B2 CoZr / MS-B86bl (remark: not the ground state) / magnetic moment: 0.51 μB per atom
ScPdCuSn (F$\bar{4}$3m) / PET-MAD-S 1.6 (machine-learned potential) (remark: without LO-TO splitting) / highest zone-center phonon: 209 cm⁻¹
MgCdZn3S5 (R3m) / TASK / electron effective mass: 0.26 electron masses
IrRhZnAl (F$\bar{4}$3m), -2.4% biaxial (110) strain at constant perpendicular cell length / HSE06 hybrid DFT / density of states within about 0.2 eV of the Fermi level: 0.180 states/eV per atom / mean Fermi velocity: 12.41 10⁵ m/s / energy relative to the unstrained cell: 27.65 meV/atom / mean in-plane stress, positive in tension: -14.84 GPa
Rb$_{2}$SrOsO$_{6}$ (Fm$\bar{3}$m) / HSE06 hybrid DFT / electron effective mass: 0.84 electron masses
K$_{4}$Rb$_{2}$Au$_{4}$BrCl (I$\bar{4}$m2) / PBEsol+D3(BJ) / electron effective mass: 0.33 electron masses
RhBr$_{3}$ (C2/m) / GW (G0W0@HSE06) / computed band gap: 3.09 eV
CrB (Cmcm), shear strain of +2.25% between the [001] and [010] directions / r2SCAN meta-GGA (remark: without LO-TO splitting) / highest zone-center phonon: 839 cm⁻¹
SnGe$_{9}$ (I$\bar{4}$m2) / GFN1-xTB (tight binding) (remark: without LO-TO splitting) / highest zone-center phonon: 235 cm⁻¹
Mn2PtGe (P4/mmm), -2.4% uniaxial strain along [100] / r2SCAN meta-GGA / magnetic moment: 1.97 μB per atom
Hf$_{2}$S (P6$_{3}$/mmc), ε$_{biax}$ = -2.4% in the (10$\bar{1}$0) plane / mBEEF / density of states within about 0.2 eV of the Fermi level: 0.342 states/eV per atom / energy relative to the unstrained cell: 18.11 meV/atom / mean in-plane stress, positive in tension: -6.337 GPa
V4Se3S5 (Cm) / DFT-LDA (remark: doubtful) / volume: 17.1 Å³ per atom
Na2TiCrSe4 (P2/m) / PBEsol+DMFT / computed band gap: 0.00 eV
TaNbW$_{10}$ (P$\bar{1}$) / TM / density of states within about 0.4 eV of the Fermi level: 0.385 states/eV per atom
CdSbP (C2), +0.5% uniaxial strain along [100] / B3LYP (remark: without LO-TO splitting) / highest zone-center phonon: 408 cm⁻¹
TaCoAl5 (P4/mmm) / PET-OMat-S (machine-learned potential) / elastic constant C44: 70.50 GPa / Poisson's ratio (Hill average): 0.254 / longitudinal speed of sound in a polycrystal: 6.041 km/s / transverse speed of sound in a polycrystal: 3.467 km/s / elastic Debye temperature: 460.2 K
CaLa$_{2}$Hg$_{3}$ (P4/mmm) / DFT (PBEsol) / computed band gap: 0.00 eV
Pd$_{2}$Si (P4/nmm) / BEEF-vdW / volume: 15.1 Å³ per atom; vs expt.: Pd2Si (P-62m): volume = 13.94 Å³/atom (diffraction)
KAuO$_{2}$ (C2/m) / TASK / hole mass (harmonic mean over directions): 1.730 m_e / median energy of the optical transitions: 7.412 eV
InAl3As2Sb2 (Cm) / DFT-LDA / formation energy: -0.25 eV per atom
Ga$_{2}$NAs (P3m1), ε$_{biax}$ = +0.5% in the (11$\bar{2}$0) plane / r2SCAN meta-GGA / volume: 16.7 Å³ per atom
Ag$_{2}$Cu$_{2}$TiTe$_{4}$ (I$\bar{4}$2m), ε$_{biax}$ = -1.5% in the (001) plane / PET-MAD-S 1.6 (machine-learned potential) (remark: without LO-TO splitting) / highest zone-center phonon: 269 cm⁻¹
D022 VAl$_{3}$ (I4/mmm), uniaxial [100] strain of +1.6%, laterally clamped / HSE06 hybrid DFT (remark: without LO-TO splitting) / highest zone-center phonon: 387 cm⁻¹
Y$_{2}$S$_{3}$ (C2/m) / PET-OMat-S (machine-learned potential) / volume: 26.0 Å³ per atom; vs expt.: Y2S3 (P21/m): volume = 23.57 Å³/atom (293 K, diffraction)